w-BN (space group P63mc, no. 186) by HSE06 → theoretical least direct gap 10.01 eV, density 3.53 g/cm³, energy above competing phases 59 meV/atom [experimental value: density 3.49 g/cm³ (w-BN, wurtzite-like); BN (hexagonal (layered), P63/mmc): smallest direct gap 6.42 eV (film, 300 K, photocurrent excitation spectroscopy)]
Li2PdC2O6 (space group P-1, no. 2), non-spin-polarized by r²SCAN → theoretical least direct gap 2.25 eV
LiNaAs2S4 (space group P1, no. 1) by r²SCAN → net magnetic moment 0.00 μB per atom
NaLaMn2O6 (space group R32) by r2SCAN+U → formation energy -2.40 eV per atom
Al6NbTi (space group Cmmm, no. 65) by r²SCAN → volume 15.7 Å³ per atom
AlIrTh (space group Pnma, no. 62) by r²SCAN → formation energy -1.01 eV per atom
K2BaAg2C4N4 (space group I-4m2, no. 119) by r²SCAN → volume 23.0 Å³ per atom
CsBiHg2Cl6 (space group Pc) by r2SCAN+rVV10 → volume 30.0 Å³ per atom
chalcopyrite GaInP2 (space group I-42d, no. 122), gap: HSE06, wavelength: 589, thickness: 500 by r2SCAN+rVV10 with independent particles and HSE06's gap, where absorption reaches 1 per μm → photon energy at which absorption reaches 1 per μm 2.09 eV
Li2AgBi (space group F-43m) by r2SCAN+rVV10 → formation energy -0.38 eV per atom
Mo2FeFrO8 (space group P-3, no. 147) by r2SCAN+U → largest atomic moment 4.05 μB, magnetisation 0.00 T, lead of parallel spins over the best other order -2 meV per magnetic atom
ReTe2Cl12 (space group P-1, no. 2) by r2SCAN+rVV10 → formation energy -0.85 eV per atom
V4LiO4F (space group I4/mmm, no. 139) by r²SCAN → formation energy -2.34 eV per atom
Ir4Fe3Si (space group P-3m1, no. 164) by r²SCAN → density 15.01 g/cm³, cohesive energy 6.14 eV/atom, states at Fermi level 0.544 per eV per atom
scheelite-type Mo2CeNaO8 (space group I-4, no. 82) by r²SCAN → net magnetic moment 0.08 μB per atom
gamma-Ni2SiO4 by r2SCAN+U+rVV10 → volume 9.3 Å³ per atom [experimental value: volume 9.30 Å³/atom (296 K, diffraction)]